At the r²SCAN+D3 level, Cs₂HgSn₃S₈ (P2₁2₁2₁, No. 19) shows a cell volume per atom of 30 Å3/atom. Experimentally, Cs2HgSn3S8 (P212121) has a volume of 30.25 Å³/atom (293 K, diffraction). According to PBEsol, Zn₂P₂S₆ (C2/m, No. 12) has a cell volume per atom of 20 Å3/atom. According to PBE0, Zn₃As₂ (P4₂/nmc, No. 137) has a cell volume per atom of 21 Å3/atom. When it is measured, the volume is 20.33 Å³/atom (diffraction). At the PBE level, RbClO₃ (R3m, No. 160) shows a cell volume per atom of 20 Å3/atom. Measurements on it find a volume of 17.51 Å³/atom (diffraction). According to revPBE+D3, galenobismutite (PbBi₂S₄) has a cell volume per atom of 24 Å3/atom. In experiments on it, the volume is 24.86 Å³/atom (diffraction). At the r²SCAN+rVV10 level, GdPt (Pnma, No. 62) shows a cell volume per atom of 22 Å3/atom. When it is measured, the volume is 22.25 Å³/atom (diffraction). At the r²SCANh level, D022 VPt₃ shows a cell volume per atom of 15 Å3/atom. Measurements on it find a volume of 14.58 Å³/atom (diffraction). According to SCAN, spinel CdCr₂O₄ (Fd3̄m, No. 227) has a cell volume per atom of 11 Å3/atom. When it is measured, the volume is 11.34 Å³/atom (diffraction).